DFT results

## AlMoSi (P3212), on the lattice of TaAlSi
rSCAN results
density of states within about 0.2 eV of the Fermi energy: 0.558 states/eV per atom

## AlMo3NbTi (Amm2)
r2SCAN+SOC results
density of states within about 0.2 eV of the Fermi energy: 0.919 states/eV per atom

## SnLa2N (R-3m)
HSE06 hybrid DFT results
density of states within about 0.2 eV of the Fermi energy: 0.284 states/eV per atom
Fermi-surface average of v_F: 5.893 10⁵ m/s

## GeSi3C3Sn (R3m)
DFT (PBEsol) results
density of states within about 0.2 eV of the Fermi energy: 0.140 states/eV per atom
shear modulus (VRH average): 74.78 GPa
Hill-averaged Young's modulus: 190.6 GPa
c11: 242.4 GPa
c12: 60.95 GPa
c13: 88.30 GPa

## YNi3Cu2 (P6/mmm)
HSE06 hybrid DFT results
density of states within about 0.2 eV of the Fermi energy: 0.409 states/eV per atom

## InPtLi2 (F-43m)
BEEF-vdW results
density of states within about 0.2 eV of the Fermi energy: 0.368 states/eV per atom
Fermi-surface average of v_F: 8.536 10⁵ m/s

## Sn2PtSrSi (I4mm), on the lattice of BaPtSn2Si
r2SCAN meta-GGA results
density of states within about 0.2 eV of the Fermi energy: 0.286 states/eV per atom

## Sn2Rh (Fm-3m), +2% biaxial strain in the (001) plane
rev-vdW-DF2 results
density of states within about 0.2 eV of the Fermi energy: 0.455 states/eV per atom
Fermi-surface average of v_F: 7.294 10⁵ m/s
strain energy per atom: 7.824 meV per atom
avg. in-plane stress (+ = tension): 2.674 GPa

## zirconium(IV) telluride (R-3m)
SCAN+rVV10 results
density of states within about 0.2 eV of the Fermi energy: 0.239 states/eV per atom

## Ni2AuSn2 (P3m1), at 6 GPa
DFT (PBEsol) results
density of states within about 0.2 eV of the Fermi energy: 0.387 states/eV per atom

## Nb4C3 (I4/mmm), on the lattice of W4C3
HSE06 hybrid DFT results
density of states within about 0.2 eV of the Fermi energy: 0.304 states/eV per atom

## NbZr2N3 (P-3m1)
LAK results
density of states within about 0.2 eV of the Fermi energy: 0.347 states/eV per atom

## Ga2AgPt2 (P-3m1)
r2SCAN-L results
density of states within about 0.2 eV of the Fermi energy: 0.340 states/eV per atom

## Ti4NiAl (I422)
DFT-LDA results
density of states within about 0.2 eV of the Fermi energy: 1.384 states/eV per atom

## AlGa4N4As (Imm2)
rMS-RPBEl results
density of states within about 0.2 eV of the Fermi energy: 0.083 states/eV per atom

## PdPtAgGa (I4/mmm), +1% biaxial strain in the (001) plane
DFT (PBEsol) results
density of states within about 0.2 eV of the Fermi energy: 0.281 states/eV per atom
strain energy per atom: 1.569 meV per atom
avg. in-plane stress (+ = tension): 1.620 GPa

## LuHBr (R-3m)
HSE06+D3(BJ) results
density of states within about 0.2 eV of the Fermi energy: 0.100 states/eV per atom

## ZrC2 (P6/mmm), on the lattice of ZrB2
N12-SX results
density of states within about 0.2 eV of the Fermi energy: 0.249 states/eV per atom
Fermi-surface average of v_F: 10.01 10⁵ m/s

## nickel monogermanide (P213)
HSE12s results
density of states within about 0.2 eV of the Fermi energy: 0.203 states/eV per atom

## Zr4CN (I-4m2)
HISS results
density of states within about 0.2 eV of the Fermi energy: 0.319 states/eV per atom

## Al4Co2Fe (I4/mmm)
WC results
density of states within about 0.2 eV of the Fermi energy: 0.458 states/eV per atom
maximum local spin moment: 0.000 μ_B

## In3MgBa2 (Cm)
MS-PBEl results
density of states within about 0.2 eV of the Fermi energy: 0.516 states/eV per atom

## In2NiLaSi (Imm2)
WC results
density of states within about 0.2 eV of the Fermi energy: 0.294 states/eV per atom

## ScMg6Ca (P-6m2), on the lattice of CaMg6Y
AM05 results
density of states within about 0.2 eV of the Fermi energy: 0.808 states/eV per atom

## ZrHfCGe (P-6m2)
r2SCAN meta-GGA results
density of states within about 0.2 eV of the Fermi energy: 0.347 states/eV per atom

## CdPt3 (Pm-3m), -1.6% biaxial strain in the (001) plane
WC results
density of states within about 0.2 eV of the Fermi energy: 0.911 states/eV per atom
Fermi-surface average of v_F: 4.339 10⁵ m/s

## Heusler AlCo2Ti (Fm-3m), +2% uniaxial strain along [110]
HSE06 hybrid DFT results
remark: doubtful
density of states within about 0.2 eV of the Fermi energy: 0.219 states/eV per atom
spin polarization P close to the Fermi level: 84.26 %
maximum local spin moment: 1.147 μ_B
lab value: unstrained AlCo2Ti (Fm-3m): ordered moment 0.35 μB (for Co)

## WVNbTi (F-43m), +1.5% biaxial strain in the (001) plane
PBEsol+SOC results
density of states within about 0.2 eV of the Fermi energy: 1.705 states/eV per atom
Fermi-surface average of v_F: 3.650 10⁵ m/s

## BiZr2 (I4/mmm)
DFT (PBEsol) results
density of states within about 0.2 eV of the Fermi energy: 0.812 states/eV per atom
c11: 126.3 GPa
c12: 98.95 GPa
c13: 84.58 GPa
c33: 168.9 GPa
c44: -2.27 GPa

## nickel monosilicide (Pmmn), +1.12% shear strain between [001] and [010]
HSE06 hybrid DFT results
density of states within about 0.2 eV of the Fermi energy: 0.203 states/eV per atom
Fermi-surface average of v_F: 7.474 10⁵ m/s
strain energy per atom: 0.604 meV per atom
shear stress τ: 1.534 GPa

## ZnAuZr2 (I4/mmm)
SCAN+rVV10 results
density of states within about 0.2 eV of the Fermi energy: 0.862 states/eV per atom
Fermi-surface average of v_F: 4.928 10⁵ m/s

## Si5C3 (Amm2), at 12 GPa
TM results
density of states within about 0.2 eV of the Fermi energy: 0.269 states/eV per atom